Calculations on monoclinic BaSnS2 in P2_1/c, monoclinic with the RPA on the volume (on PBEsol's orbitals) yield a volume in the random-phase approximation of 28.81 Å³ per atom. Experimentally, BaSnS2 (P21/c) has a volume of 28.57 Å³/atom (diffraction). With r²SCANh, we obtain for NaRhGeO4 in P-6 a theoretical smallest direct gap of 3.24 eV and a density of 6.24 g/cm^3. With DFT-HSE06, we obtain for half-Heusler lithium zinc phosphide a theoretical energy band gap of 1.9 eV. Experimentally, it has a band gap of 2.04 eV (half-Heusler). Calculations on SrPbSiO3(SeO3) in Cm with DFT-HSE06 yield a theoretical energy band gap of 4.8 eV. Calculations on orthorhombic Mo5Si2P in Fmmm, orthorhombic with DFT-PBE yield a formation enthalpy of -0.4 eV/atom. With HSEsol, we obtain for AgAlS2 in R-3m a theoretical energy band gap of 1.8 eV. Experimentally, AgAlS2 (I-42d) has a band gap of 3.19 eV (single crystal, 300 K, thermoreflectance). With DFT-r2SCAN, we obtain for tetragonal CaFe2Co2B4 in P-4, tetragonal a magnetic moment of 0.0 μB per atom. With r²SCAN+U fit to orders, Monte Carlo, we obtain for rhombohedral Ac4NiMn3O12 in R-3, rhombohedral a TC (energy-mapping method) of 443 K.